La2Ru5Ga2 in R-3m, No. 166 by r²SCAN → average volume per atom 18.0 Å³/atom
Hf26Fe in I23, No. 197 by r²SCAN → D_calc 13.22 g/cc, E_compound − E_competing phases 85 meV per atom, electronic DOS g(EF) 0.74 per eV per atom
KFe8Sc15S32 in R-3m, No. 166 by r²SCAN → D_calc 3.10 g/cc, E_compound − E_competing phases 71 meV per atom, cohesive energy Ec 5.07 eV per atom
hexagonal zirconium ruthenium phosphide(20-21) slab by r²SCAN → E_surf 1.86 J/m2
Ti2V2AlC3 in P63/mmc, No. 194 by r²SCAN → ΔEf -0.79 eV per atom
corundum-type In2O3 in R-3c by r²SCAN → D_calc 7.23 g/cc, E_compound − E_competing phases 21 meV per atom, cohesive energy Ec 4.49 eV per atom; vs expt.: density = 7.31 g/cm³ (rhombohedral, calculated from the unit cell); In2O3 (Ia-3): cohesive energy = 4.46 eV per atom (heats of formation)
Ba15Sr8EuAs16(100) slab in P1, No. 1 by r²SCAN → E_surf 0.42 J/m2
B20 PtAl by r²SCAN → ΔEf -1.11 eV per atom; vs expt.: formation enthalpy = -47.95 kcal/mol (298 K)
ThZnAsN(0001) slab in R-3m, No. 166, against: TiO2 by r2SCAN+rVV10 → semi-local DFT ionization potential (IP) 4.66 eV, χ (semilocal DFT) 3.71 eV
Ir2TlAs2 in I4/mmm by PBEsol → compression modulus 72 GPa
ordered MgTe0.2Se0.8(110) slab in I4/mmm, No. 139 by r²SCAN → E_surf 0.34 J/m2
Nb3V in Fm-3m, No. 225 by r2SCAN+rVV10 → average volume per atom 17.1 Å³/atom
MgZn2N2 in P-3m1 by PBEsol → ΔEf -0.26 eV per atom
Nb2In5 in P4/mbm, No. 127 by r²SCAN → D_calc 8.32 g/cc, E_compound − E_competing phases -56 meV per atom, cohesive energy Ec 3.69 eV per atom, electronic DOS g(EF) 0.46 per eV per atom
Rb2BaPt2(CN)8 in P4/mmm, No. 123, interstitial hydrogen by the study of a defect (r2SCAN, against HSE06's band edges) → formation energy of H_i⁺ at the VBM -0.06 eV, defect formation energy at mid-gap under the most favorable growth conditions 1.33 eV
Lu2MgHfO6 in P21/c, No. 14 by HSE06 → theoretical Eg 6.74 eV
Sr4MnRh4Cu in P2/m, (001) surface by r²SCAN → work function Φ 2.52 eV
Mo2SeS3 in P3m1, (01-13) surface by r2SCAN+rVV10 (remark: may be polar) → E_surf 1.23 J/m2
CaFe2B4 in Immm, No. 71 by r²SCAN → average volume per atom 10.2 Å³/atom
CaMg2F6 in C2/m, No. 12 by r2SCAN0 → theoretical Eg 10.69 eV
La4Bi3Te in I4/mmm, No. 139 by r2SCAN+rVV10 → average volume per atom 35.7 Å³/atom
YSc2Si2 in I4/mmm, elements: metals by r²SCAN → formation energy E_f of the most favorable swap defect between two different elements 1.49 eV
Ba6Ti3O10(O2)2 in C2/c, No. 15 by HSE06 → theoretical Eg 3.35 eV
NaSi6N4 in P1, No. 1 by r²SCAN → D_calc 2.78 g/cc, E_compound − E_competing phases 72 meV per atom, cohesive energy Ec 5.18 eV per atom
SrLaSnSbO7(011) slab in Imma, No. 74 by r²SCAN (remark: may be polar) → E_surf 1.69 J/m2
beta-arsenic(III) telluride by rev-vdW-DF2 → ΔEf -0.01 eV per atom; vs expt.: As2Te3 (monoclinic, C2/m): formation enthalpy = -37.7 kJ/mol (298.15 K)
SrHfN2 in P4/nmm, (001) surface by r²SCAN (remark: on (001), C next to Sr, H to N and Sr) → activation barrier Ea for dissociative adsorption of CH4(g) calculated with the r2SCAN functional 0.44 eV, r2SCAN CH4* dissociation barrier 0.58 eV, transition-state energy ETS for dissociative adsorption of CH4 (r²SCAN) 0.44 eV
Hf12Os9Ag5 in Cmmm, No. 65 by r²SCAN → ΔEf -0.50 eV per atom
Cs2ZnTe2 in C2/m, No. 12 by r2SCAN+rVV10 → magnetization M 0.00 μB per atom
Ca2Mg2ThGe3O12 in I-42d by a hybrid's calculation of manganese's light (HSE06 ΔSCF on r2SCAN+U's structure, scaled to measurement) → photon energy of Mn(II) emission 1.77 eV
Y12ScMg45 in R3m, No. 160 by r²SCAN → shear modulus μ 25 GPa, tensile modulus 63 GPa
YCr7Sn8TaAs7O48 in Cmm2, No. 35 by r2SCAN+U → D_calc 6.21 g/cc, E_compound − E_competing phases 75 meV per atom